Measurements on unstrained LaCuO3 (R-3c) find a volume of 11.54 Å³/atom (diffraction). When LaCuO3 (lanthanum copper oxide) (R-3c, No. 167) (-3% uniaxial strain along [0001]) is calculated with SevenNet-l3i5 (machine-learned potential), the volume is 11.7 Å³/atom.
We ran r2SCAN on Ga3AlNAs3 (P3m1, No. 156) and found that its elastic Debye temperature is 325.9 K.
When Pb3Ti2SnO9 (Cm) (-4.5% uniaxial strain along [001]) is calculated with PBEsol, the volume is 12.6 Å³/atom.
When AgCu2F4 (P-42m) (at 1 GPa) is calculated with vdW-DF-cx, the net moment is 0.13 μB/atom.
When Sr2SOCl2 (C2) is calculated with rev-vdW-DF2, the lowest optical phonon at the zone centre (negative if imaginary) is -79.85 cm⁻¹.
When Hg3ZnSe3Te (Pmm2, No. 25) is calculated with r2SCAN, the shear modulus (Hill average) is 15.67 GPa, the Young's modulus (Hill average) is 42.54 GPa, the Poisson's ratio (Hill average) is 0.358, the longitudinal speed of sound in a polycrystal is 3.111 km/s, the transverse speed of sound in a polycrystal is 1.465 km/s and the elastic Debye temperature is 159.2 K.
When NiNb2S4Se2 (C2/m, No. 12) (+3.6% shear strain between [001] and [010]) is calculated with r2SCAN+D3(BJ), the density of states within about 0.2 eV of the Fermi level is 0.175 states/eV per atom, the energy relative to the unstrained cell is 1.817 meV/atom and the shear stress is 0.812 GPa.
When cubic KNbO3 (-0.5% uniaxial strain along [001]) is calculated with HISS, the theoretical smallest direct gap is 4.314 eV and the median energy of the optical transitions is 7.607 eV.